Task: estimate the r²SCAN result for AgNi$_{2}$Sb (R-3m, rhombohedral) (4.5 GPa).
Answer: lattice constant a 4.298 Å, lattice constant c 21.69 Å, density 9.964 g/cm³ and mean distance to the nearest neighbour 2.543 Å

Task: estimate the PBEsol result for hexagonal NiSe (P63/mmc).
Answer: lattice constant a 3.650 Å, lattice constant c 5.105 Å, density 7.761 g/cm³ and mean distance to the nearest neighbour 2.464 Å
Measurements on it find a = 3.66, c = 5.36 Å (NiAs type) and a density of 7.2 g/cm³ (hexagonal, 298 K).

Task: estimate the PBEsol result for Ba$_{2}$ZrTiO$_{6}$ (Fm-3m, cubic).
Answer: lattice constant a 8.154 Å, density 6.246 g/cm³ and mean distance to the nearest neighbour 2.174 Å

Task: estimate the PBEsol result for Cd$_{4}$TeS$_{3}$ (P-43m, cubic).
Answer: lattice constant a 5.998 Å, density 5.183 g/cm³, mean distance to the nearest neighbour 2.576 Å, shortest distance from S to its first shell of neighbours 2.551 Å and longest distance from S to its first shell of neighbours 2.551 Å

Task: estimate the PBEsol result for Cd5ZnS5Se (P2).
Answer: lattice constant a 5.792 Å, lattice constant b 5.794 Å, lattice constant c 9.157 Å, density 4.936 g/cm³, mean distance to the nearest neighbour 2.455 Å and β of the conventional cell 108.4 °

Task: estimate the PBEsol result for In$_{3}$GaAl$_{2}$N$_{6}$ (Cm, monoclinic) ((001) plane strained biaxially by -2.4%).
Answer: lattice constant a 11.94 Å, lattice constant b 3.238 Å, lattice constant c 8.087 Å, density 6.054 g/cm³, mean distance to the nearest neighbour 1.966 Å and shortest distance from In to its first shell of neighbours 2.066 Å

Q: What does r²SCAN give for V$_{2}$GeO$_{4}$F$_{2}$ (Pnma, orthorhombic)?
A: The lattice constant a is 9.423 Å, the lattice constant b is 8.702 Å, the lattice constant c is 4.954 Å, the density is 4.521 g/cm³, the mean distance to the nearest neighbour is 1.842 Å and the shortest distance from V to its first shell of neighbours is 1.949 Å.
When it is measured, a = 9.336, b = 8.898, c = 4.912 Å (diffraction, on the paper's own axes).

Task: estimate the r²SCAN result for TaNb2C3 (Immm).
Answer: lattice constant a 3.164 Å, lattice constant b 4.478 Å, lattice constant c 9.499 Å, density 9.939 g/cm³, mean distance to the nearest neighbour 2.230 Å and shortest distance from Ta to its first shell of neighbours 2.221 Å

Q: What does PBE give for GeSiO$_{4}$ (Cmmm, orthorhombic) (+3% strain applied along the [010] axis)?
A: The lattice constant a is 6.152 Å, the lattice constant b is 6.388 Å, the lattice constant c is 2.779 Å, the density is 5.009 g/cm³, the mean distance to the nearest neighbour is 1.829 Å and the shortest distance from Si to its first shell of neighbours is 1.812 Å.

Q: What does PBE give for SmCo4P2 (P42/mnm)?
A: The lattice constant a is 7.135 Å and the lattice constant c is 3.562 Å.

Q: What does PBE give for AgCuNiSn (Pmm2, orthorhombic) (-3% strain applied along the [001] axis)?
A: The lattice constant a is 4.520 Å, the lattice constant b is 5.522 Å, the lattice constant c is 4.960 Å, the density is 9.358 g/cm³, the mean distance to the nearest neighbour is 2.687 Å and the shortest distance from Cu to its first shell of neighbours is 2.701 Å.

Q: What does PBE+U give for Gd4Co7Ge6 (Im-3m)?
A: The lattice constant a is 8.202 Å.

Task: estimate the PBE result for PdTeSe (P2$_{1}$/c, monoclinic).
Answer: lattice constant a 6.730 Å, lattice constant b 6.361 Å, lattice constant c 6.498 Å, density 7.474 g/cm³, mean distance to the nearest neighbour 2.595 Å and β of the conventional cell 90.81 °

Task: estimate the PBE+D3(BJ) result for BiTeCl (P63mc) (+4.5% biaxial strain in the (0001) plane).
Answer: lattice constant a 4.435 Å, lattice constant c 11.70 Å, density 6.199 g/cm³, mean distance to the nearest neighbour 3.016 Å, shortest distance from Cl to its first shell of neighbours 2.996 Å and longest distance from Cl to its first shell of neighbours 2.996 Å
In experiments on BiTeCl (hexagonal layered low-pressure phase, P63mc), a = 4.245, c = 12.399 Å (single crystal, single-crystal XRD).

Q: What does PBEsol give for Hf$_{2}$ZrTiO$_{8}$ (P2, monoclinic) ((001) plane strained biaxially by -1%)?
A: The lattice constant a is 5.494 Å, the lattice constant b is 5.500 Å, the lattice constant c is 5.907 Å, the density is 6.548 g/cm³, the mean distance to the nearest neighbour is 1.988 Å and the shortest distance from Ti to its first shell of neighbours is 1.941 Å.

Q: What does PBEsol give for CaB2SnO6 (R-3) (at 3 GPa)?
A: The lattice constant a is 4.856 Å, the lattice constant c is 15.81 Å, the density is 4.265 g/cm³ and the mean distance to the nearest neighbour is 1.542 Å.
As measured, CaB2SnO6 (nordenskiöldine, dolomite type, R-3) at ambient pressure has a = 4.862, c = 15.95 Å (X-ray powder diffraction) and a density of 4.2 g/cm³ (natural mineral).

Q: What does PBEsol give for Ta7Co6 (R-3m)?
A: The lattice constant a is 4.903 Å, the lattice constant c is 25.94 Å, the density is 14.95 g/cm³, the mean distance to the nearest neighbour is 2.527 Å, the shortest distance from Ta to its first shell of neighbours is 2.498 Å and the longest distance from Ta to its first shell of neighbours is 3.120 Å.

Task: estimate the PBE+D3(BJ) result for NbReS$_{2}$Se$_{2}$ (R3m, rhombohedral) ((0001) plane strained biaxially by +3%).
Answer: lattice constant a 3.418 Å, lattice constant c 34.80 Å, density 7.091 g/cm³, mean distance to the nearest neighbour 2.487 Å, shortest distance from S to its first shell of neighbours 2.414 Å and longest distance from S to its first shell of neighbours 2.475 Å

Task: estimate the r²SCAN result for InAlN$_{2}$ (Cm, monoclinic).
Answer: lattice constant a 12.19 Å, lattice constant b 3.306 Å, lattice constant c 7.920 Å, density 5.489 g/cm³, mean distance to the nearest neighbour 1.954 Å and β of the conventional cell 105.1 °

Task: estimate the rev-vdW-DF2 result for MoO3 (Cmcm).
Answer: lattice constant a 3.768 Å, lattice constant c 3.748 Å, density 4.697 g/cm³, mean distance to the nearest neighbour 1.802 Å and shortest distance from Mo to another atom 1.679 Å
In experiments on MoO3 (molybdite, Pnma), the density is 4.71 g/cm³ (299 K, X-ray density).

Q: What does PBE give for VO (I4/mmm, tetragonal) (4 GPa)?
A: The lattice constant a is 3.001 Å, the lattice constant c is 4.232 Å, the density is 5.833 g/cm³, the mean distance to the nearest neighbour is 2.116 Å, the shortest distance from O to its first shell of neighbours is 2.116 Å and the longest distance from O to its first shell of neighbours is 2.122 Å.
Experiment gives VO (NaCl structure, Fm-3m) at ambient pressure a density of 5.6 g/cm³ (about 15% Schottky vacancies, pyknometry).

Q: What does PBEsol give for Cs$_{6}$OCl$_{4}$ (R-3c, rhombohedral) (+1% strain applied along the [0001] axis)?
A: The lattice constant a is 13.09 Å, the lattice constant c is 16.68 Å, the density is 3.843 g/cm³, the mean distance to the nearest neighbour is 3.052 Å, the shortest distance from Cl to its first shell of neighbours is 3.406 Å and the longest distance from Cl to its first shell of neighbours is 3.790 Å.
In experiments on unstrained Cs6OCl4 (R-3c), a = 13.247, c = 16.58 Å (diffraction).

Task: estimate the PBE result for In$_{4}$AlP$_{5}$ (R3m, rhombohedral) ((0001) plane strained biaxially by -3%).
Answer: lattice constant a 4.021 Å, lattice constant c 51.69 Å, density 4.413 g/cm³, mean distance to the nearest neighbour 2.478 Å, shortest distance from In to its first shell of neighbours 2.516 Å and longest distance from In to its first shell of neighbours 2.579 Å

Q: What does PBE give for AlB$_{2}$N$_{3}$ (Cm, monoclinic)?
A: The lattice constant a is 5.824 Å, the lattice constant b is 2.640 Å, the lattice constant c is 7.055 Å, the density is 2.846 g/cm³, the mean distance to the nearest neighbour is 1.543 Å and the β of the conventional cell is 102.8 °.